{"formula": "tetragonal Nb₄FeSi", "sg": "#124", "xc": "MACE-MPA-0 (machine-learned potential)", "atomic volume [Å³ per atom]": 16.3}
{"formula": "NiAs-type MnSe", "sg": "#194", "xc": "DFT-r2SCAN", "computed band gap Eg [eV]": 1.01, "measured": "MnSe (NaCl type, Fm-3m): band gap = 2.5 eV"}
{"formula": "Si2GeO6", "sg": "C222", "case": "-1.2% biaxial strain in the (100) plane", "xc": "DFT-PBEsol", "conduction-band effective mass [m0]": 0.55}
{"formula": "cubic GaAlO₃", "sg": "#221", "xc": "DFT-PBEsol", "atomic volume [Å³ per atom]": 9.6}
{"formula": "tetragonal Bi₂O₂Se", "sg": "#139", "case": "under uniaxial strain of +4.5% in the [001] direction, other dimensions fixed", "xc": "MACE-MPA-0+D3(BJ) (machine-learned potential)", "lowest optical phonon frequency at Γ (imaginary shown as negative) [1/cm]": 31.17}
{"formula": "rhombohedral CuGaF₄", "sg": "#166", "xc": "DFT-PBE", "remark": "doubtful", "mean density of states in a window of roughly ±0.2 eV centred on EF [states/eV per atom]": 0.329}
{"formula": "β-Ga2Se3", "sg": "Cc", "case": "-1.5% biaxial strain in the (100) plane", "xc": "PBE+D3(BJ)", "computed lowest direct band-gap energy E_dir [eV]": 0.974, "measured": "unstrained Ga2Se3 (β, Cc): band gap = 1.98 eV (300 K, electrical)"}
{"formula": "colquiriite LiCaAlF₆", "case": "(0001) plane strained biaxially by +1.5%", "xc": "PBE+D3(BJ)", "computed band gap Eg [eV]": 7.82, "measured": "unstrained LiCaAlF6 (P-31c): band gap = 12.65 eV (single crystal, synchrotron VUV reflection and luminescence excitation spectra)"}
{"formula": "orthorhombic CdSb", "sg": "#61", "case": "(001) plane strained biaxially by +1.5%", "xc": "DFT-PBE", "atomic volume [Å³ per atom]": 30.8, "measured": "unstrained CdSb (Pbca): volume = 28.46 Å³/atom (diffraction)"}
{"formula": "monoclinic ZrSnSe₄", "sg": "#12", "case": "under uniaxial strain of -1% in the [001] direction", "xc": "DFT (LDA)", "remark": "doubtful", "mean density of states in a window of roughly ±0.2 eV centred on EF [states/eV per atom]": 0.271}
{"formula": "tetragonal Th₂Ge", "sg": "#140", "xc": "DFT-r2SCAN", "lowest optical phonon frequency at Γ (imaginary shown as negative) [1/cm]": 50.13}
{"formula": "cubic CsI", "sg": "#225", "case": "(111) plane strained biaxially by +1%", "xc": "GW (G0W0 from PBE)", "computed band gap Eg [eV]": 5.95, "measured": "unstrained CsI (Pm-3m): band gap = 6.2 eV"}